At the r2SCAN level, SnZnCu2S2Se2 (space group Fmm2) (remark: without LO-TO splitting) shows a highest zone-center phonon of 316 cm⁻¹. According to HSE06, Cu2SrSiSe2Te2 (space group C2) (remark: without LO-TO splitting) has a highest zone-center phonon of 411 cm⁻¹. According to vdW-DF2, MgGeN2 (space group R-3m) (remark: without LO-TO splitting) has a highest zone-center phonon of 835 cm⁻¹. At the SevenNet-l3i5 (machine-learned potential) level, monoclinic BaBiO3 (space group C2/m) (+2% biaxial strain in the (001) plane) (remark: without LO-TO splitting) shows a highest zone-center phonon of 437 cm⁻¹. Measurements on unstrained BaBiO3 (monoclinic distorted perovskite, C2/m) find a highest zone-centre phonon of 570 cm⁻¹ (Raman scattering). According to rVV10, SnGeSeTe (space group Pmn2_1) (remark: without LO-TO splitting) has a highest zone-center phonon of 169 cm⁻¹. At the r2SCAN+rVV10 level, boron monoselenide (BSe) (space group R-3m) (remark: without LO-TO splitting) shows a highest zone-center phonon of 1041 cm⁻¹. At the PBEsol level, RbCdClBr2 (space group P21/m) (remark: without LO-TO splitting) shows a highest zone-center phonon of 252 cm⁻¹. According to GFN1-xTB (tight binding), Zr3S2Se4 (space group R3) (at 0.5 GPa) (remark: doubtful: it relaxed to a cell whose proportions differ from the given one's by over 8%; without LO-TO splitting) has a highest zone-center phonon of 262 cm⁻¹. At the PBEsol level, wurtzite zinc sulphide ([0001], [11-20] shear strain component = +2.25%) (remark: without LO-TO splitting) shows a highest zone-center phonon of 337 cm⁻¹. Measurements on unstrained ZnS (F-43m) find a highest zone-centre phonon of 278 cm⁻¹ (at 16 K, by Raman scattering). According to PBEsol, Cu2NaKBr4 (space group I222) (remark: without LO-TO splitting) has a highest zone-center phonon of 304 cm⁻¹. At the r2SCAN level, Ga2S2Se (space group Cc) (-3% (001) biaxial strain) (remark: without LO-TO splitting) shows a highest zone-center phonon of 405 cm⁻¹. According to PET-OMAD-S (machine-learned potential), RbPSSe2 (space group Immm) (remark: without LO-TO splitting) has a highest zone-center phonon of 505 cm⁻¹. According to r2SCAN, PbSnGe4 (space group Imm2) ([010], [100] shear strain component = +4.5%) (remark: without LO-TO splitting) has a highest zone-center phonon of 271 cm⁻¹. At the PBEsol level, CoPt8 (space group I4/mmm) (+0.75% biaxial strain in the (001) plane) (remark: without LO-TO splitting) shows a highest zone-center phonon of 182 cm⁻¹. At the SevenNet-l3i5 (machine-learned potential) level, LiTiPdIn (space group F-43m) (remark: without LO-TO splitting) shows a highest zone-center phonon of 335 cm⁻¹. At the PET-OMat-S (machine-learned potential) level, BaSrSi (space group P4_2/mmc) (remark: without LO-TO splitting) shows a highest zone-center phonon of 205 cm⁻¹. According to MACE-MPA-0 (machine-learned potential), Zr3N2S (space group P6_3/mmc) (remark: without LO-TO splitting) has a highest zone-center phonon of 443 cm⁻¹. At the PBEsol level, IrRuTiMg (space group F-43m) (+2% biaxial (111) strain at constant perpendicular cell length) (remark: without LO-TO splitting) shows a highest zone-center phonon of 338 cm⁻¹. According to PET-OMAD-S (machine-learned potential), Ru2VTiN2 (space group Imm2) (remark: without LO-TO splitting) has a highest zone-center phonon of 625 cm⁻¹. At the HSE06 level, CsKPdC2 (space group P3m1) (on the lattice of RbKPdC2) (remark: without LO-TO splitting) shows a highest zone-center phonon of 1930 cm⁻¹. According to PBEsol, cubic perovskite CsYbCl3 (space group Pm-3m) (+1.6% uniaxial strain along [110]) (remark: without LO-TO splitting) has a highest zone-center phonon of 243 cm⁻¹. At the r2SCAN level, Ga2Al3Sb2As3 (space group Cm) (+1% (001) biaxial strain) (remark: without LO-TO splitting) shows a highest zone-center phonon of 349 cm⁻¹. At the PBEsol level, Cs4SiCN4 (space group C2/m) (remark: without LO-TO splitting) shows a highest zone-center phonon of 1932 cm⁻¹. At the r2SCAN level, GaAl2N2As (space group P3m1) (remark: without LO-TO splitting) shows a highest zone-center phonon of 655 cm⁻¹.